First-principles data

At the GFN1-xTB (tight binding) level, SnSi4Ge5 (R3m) (+1% biaxial strain in the (0001) plane) shows a ΔE vs. the undeformed cell of 1.958 meV per atom and an average in-plane stress (tensile positive) of 1.335 GPa. At the DFT (LDA) level, In2GaAlO6 (Cm) (-3.6% biaxial strain in (100), no Poisson relaxation) (remark: doubtful) shows a directionally averaged hole effective mass (harmonic mean) of 1.587 m0. At the DFT (LDA) level, SbMnSe3 (C2/m) shows a largest single-site spin moment (m_max) of 2.594 μB. According to BLYP, InScAlN3 (P3m1) (remark: doubtful: it includes the strain energy of another functional's geometry) has an E_f of -1.14 eV per atom. At the revPBE level, NiZrO3 (R3c) shows a magnetic moment of 0.00 μ_B/atom. At the DFT (PBEsol) level, MgCdSSe (P3m1) (+3.6% [11-20] uniaxial strain) (remark: without LO-TO splitting) shows a highest optical phonon frequency at Γ of 327 cm^-1. At the rSCAN level, ScGaN2 (P4/mmm) shows a volume per atom of 10.5 Å3/atom. According to DFT (PBEsol), Ti2SiGe (Pmmm) (+0.75% biaxial strain parallel to (001)) (remark: doubtful) has a ΔE vs. the undeformed cell of 1.066 meV per atom. At the DFT (PBEsol) level, AgCu2Sn (F-43m) shows an E_f of 0.11 eV per atom. At the rev-vdW-DF2 level, Cd4S2SeTe (Pm) (remark: doubtful: it relaxed to a cell whose proportions differ from the given one's by over 8%) shows a N(E) within ~0.2 eV of E_F of 0.126 states/eV per atom. At the PET-OMat-S (machine-learned potential) level, TaTiCrC (P-3m1) (remark: without LO-TO splitting) shows a highest optical phonon frequency at Γ of 651 cm^-1. At the DFT (PBEsol) level, BAlP2 (P-4m2) shows a G_VRH of 74.47 GPa, a modulus of elasticity (Hill average) of 183.9 GPa, an elastic stiffness c11 of 223.8 GPa, an elastic stiffness c12 of 32.45 GPa and an elastic stiffness c13 of 74.32 GPa. At the GW (G0W0@PBE) level, PbGeC2 (P-4m2) shows a calculated E_gap of 0.94 eV. According to DFT (r2SCAN), V2H (I41/amd) (-3% biaxial strain parallel to (001)) has a volume per atom of 9.1 Å3/atom. At the DFT (PBEsol) level, chalcopyrite CdSiAs2 (I-42d) shows a mass density of 5.067 g/cc, a mean nearest-neighbour distance of 2.435 angstrom, a cell length a of 5.886 angstrom, a c of 10.98 angstrom and an avg. NN distance at the Si site (4 neighbors) of 2.371 angstrom. Measurements on CdSiAs2 (I-42d) find a density of 5.12 g/cm³ (chalcopyrite, 298 K, X-ray) and a = 5.884, c = 10.882 Å (chalcopyrite, 298 K). At the CHGNet 0.3.0 (machine-learned potential) level, PbFe2TiO6 (R3) (remark: without LO-TO splitting) shows a highest optical phonon frequency at Γ of 602 cm^-1. According to DFT (LDA), In2PBr (P-6m2) (remark: without LO-TO splitting) has a highest optical phonon frequency at Γ of 353 cm^-1. At the HSE06@PBE level, LaLuTa2O8 (C2) (-2.4% biaxial strain parallel to (100)) shows a calculated E_gap of 5.88 eV. At the DFT (LDA) level, RuNi2Si6 (P-3m1) shows a volume per atom of 13.4 Å3/atom. At the DFT (PBEsol) level, Ba2BiNbO6 (I4/m) shows a m_e* of 0.56 m0. According to DFT (PBEsol), LaYAl2O6 (I-42m) (under uniaxial strain of +1.6% in the [100] direction, other dimensions fixed) has a ΔE vs. the undeformed cell of 2.790 meV per atom and a uniaxial stress (+ tensile, − compressive) of 5.402 GPa. At the PET-OMat-S (machine-learned potential) level, ZrTi4N5 (R-3m) (+0.8% biaxial strain in the (10-10) plane) shows a ΔE vs. the undeformed cell of 1.930 meV per atom and an average in-plane stress (tensile positive) of 3.811 GPa. According to MACE-MPA-0 (machine-learned potential), Mn2CuAgIn8 (P422) has an elastic stiffness c44 of 19.84 GPa, a Poisson's ratio from the Hill-averaged bulk and shear moduli of 0.333, a polycrystalline P-wave velocity of 3.209 km/s, a polycrystalline shear wave velocity of 1.608 km/s and an elastic Debye temperature θ_D of 193.1 K. At the PET-OMat-S (machine-learned potential) level, MgCdAsCl (P3m1) shows a G_VRH of 9.97 GPa, a modulus of elasticity (Hill average) of 26.87 GPa, an elastic stiffness c11 of 47.55 GPa, an elastic stiffness c12 of 34.16 GPa, an elastic stiffness c13 of 16.26 GPa and an elastic stiffness c33 of 41.19 GPa. According to DFT (LDA), InAlO3 (Cm) has a m_e* of 0.27 m0. At the DFT (PBE) level, spinel Y2MgSe4 shows an E_f of -1.72 eV per atom. At the MACE-MPA-0 (machine-learned potential) level, InScO3 (R32) shows a volume per atom of 12.6 Å3/atom. At the SCAN level, cubic SrRuO3 (Pm-3m) (remark: doubtful) shows a magnetic moment of 0.41 μ_B/atom. Measurements on SrRuO3 (orthorhombic) find a saturation moment per atom of 0.28 μB (low temperature). According to PET-OMat-S (machine-learned potential), Ge2SiN4 (I-42d) (-1.2% biaxial strain parallel to (001)) has a ΔE vs. the undeformed cell of 2.990 meV per atom and an average in-plane stress (tensile positive) of -3.519 GPa. At the DFT (PBEsol) level, zinc-blende ZnTe (+0.5% biaxial strain parallel to (110)) shows a volume per atom of 28.1 Å3/atom. When unstrained ZnTe (F-43m) is measured, the volume is 28.22 Å³/atom (diffraction). According to rev-vdW-DF2, WMoTe4 (P-6m2) (-1.5% biaxial strain parallel to (0001)) has a cell length a of 3.496 angstrom, a c of 14.21 angstrom, a mass density of 8.720 g/cc, a mean nearest-neighbour distance of 2.732 angstrom, a minimum first-shell distance around Mo of 2.729 angstrom and a maximum first-shell bond length around molybdenum of 2.729 angstrom. According to GW (G0W0@LDA), hexagonal diamond Si (P63/mmc) (+1% biaxial strain parallel to (10-10)) has a calculated min. direct gap of 1.503 eV. In experiments on unstrained Si (phase not stated), the smallest direct gap is 3.4 eV (4.2 K, at the Γ point).